formula & space group & theory & remark & result & expt. \\
\hline
ZrSnO$_4$ & Cmmm & DFT-HSE06 & - & calculated smallest direct band-gap energy E$_g$,dir 3.89 eV & - \\
CuNiO$_2$ & I4$_1$/amd & HSEsol & - & calculated smallest direct band-gap energy E$_g$,dir 3.50 eV; ρ 6.95 g cm⁻³; energy above the convex hull of competing phases 20 meV per atom & - \\
Li$_3$MgGeP$_3$ & Cc & r2SCANh & - & calculated smallest direct band-gap energy E$_g$,dir 2.30 eV; ρ 2.40 g cm⁻³; energy above the convex hull of competing phases 40 meV per atom & - \\
La$_2$BiTh$_2$SbO$_2$NH & Pmm2 & DFT-HSE06 & - & calculated smallest direct band-gap energy E$_g$,dir 0.15 eV; ρ 8.72 g cm⁻³ & - \\
Ba$_2$HgSi & Fm-3m & DFT-HSE06 & - & calculated smallest direct band-gap energy E$_g$,dir 0.40 eV & - \\
GeTe & P2$_1$3 & DFT-HSE06 & - & calculated smallest direct band-gap energy E$_g$,dir 1.10 eV & - \\
chalcopyrite ZnSnN$_2$ & I-42d & DFT-HSE06 & - & calculated smallest direct band-gap energy E$_g$,dir 1.19 eV & - \\
Si$_2$O$_3$Br$_2$ & C2 & DFT-HSE06 & - & calculated smallest direct band-gap energy E$_g$,dir 6.02 eV; calculated E$_g$^SOC 5.87 eV & - \\
Al$_6$SiTe$_3$O$_{20}$ & Cmmm & DFT-HSE06 & - & calculated smallest direct band-gap energy E$_g$,dir 3.72 eV & - \\
SnWO$_4$ & P2$_1$/c & DFT-HSE06 & - & calculated smallest direct band-gap energy E$_g$,dir 3.18 eV & SnWO4 (β, P213): optical gap = 2.91 eV (powder, microcubes) \\
Zn$_4$H$_2$SeBr$_4$ & Cmc2$_1$ & DFT-HSE06 & - & calculated smallest direct band-gap energy E$_g$,dir 4.33 eV; calculated E$_g$^SOC 4.17 eV; ρ 3.58 g cm⁻³; energy above the convex hull of competing phases 53 meV per atom & - \\
Ag$_4$SeO$_4$ & I-4 & HSEsol & - & calculated smallest direct band-gap energy E$_g$,dir 0.47 eV; ρ 6.69 g cm⁻³; energy above the convex hull of competing phases 66 meV per atom & - \\
Sr$_4$SbNSe & I4mm & DFT-HSE06 & - & calculated smallest direct band-gap energy E$_g$,dir 1.70 eV; ρ 4.49 g cm⁻³ & - \\
Ca$_3$HgTi$_4$O$_{12}$ & P4$_2$2$_1$2 & r2SCANh & - & calculated smallest direct band-gap energy E$_g$,dir 3.19 eV; calculated E$_g$^SOC 3.14 eV; ρ 5.22 g cm⁻³; energy above the convex hull of competing phases 16 meV per atom & - \\
Ag$_2$ZnSiTe$_4$ & I-4 & DFT-HSE06 & - & calculated smallest direct band-gap energy E$_g$,dir 1.56 eV; ρ 5.65 g cm⁻³; energy above the convex hull of competing phases -17 meV per atom & - \\
KNbO$_2$ & P6$_3$/mmc & DFT-HSE06 & - & calculated smallest direct band-gap energy E$_g$,dir 2.27 eV & - \\
MgZnO$_2$ & P4/nmm & DFT-HSE06 & - & calculated smallest direct band-gap energy E$_g$,dir 4.79 eV & MgZnO2 (alloy, P63mc): band gap = 4.5 eV (film) \\
Cs$_3$TaTe$_2$S$_2$ & Pnma & DFT-HSE06 & - & calculated smallest direct band-gap energy E$_g$,dir 2.81 eV & - \\
KCuS & Cmcm & DFT-HSE06 & - & calculated smallest direct band-gap energy E$_g$,dir 2.67 eV & - \\
zincblende CdSe & F-43m & DFT-HSE06 & - & calculated smallest direct band-gap energy E$_g$,dir 1.49 eV; calculated E$_g$^SOC 1.35 eV & band gap = 1.7 eV (sphalerite, 300 K, direct) \\
Ba$_3$PdSc$_2$O$_7$ & P4/mmm & DFT-HSE06 & - & calculated smallest direct band-gap energy E$_g$,dir 0.92 eV & - \\
InAl$_5$Sb$_6$ & Cm & DFT-HSE06 & - & calculated smallest direct band-gap energy E$_g$,dir 1.19 eV & - \\
vaterite LuBO$_3$ & C2/c & PBE0 & - & calculated smallest direct band-gap energy E$_g$,dir 8.20 eV; ρ 7.41 g cm⁻³; energy above the convex hull of competing phases -55 meV per atom & LuBO3 (phase not stated): density = 6.9 g/cm³ \\
LaTmSc$_2$O$_6$ & Pmc2$_1$ & DFT-r2SCAN & 4f levels left out & calculated smallest direct band-gap energy E$_g$,dir 4.77 eV & - \\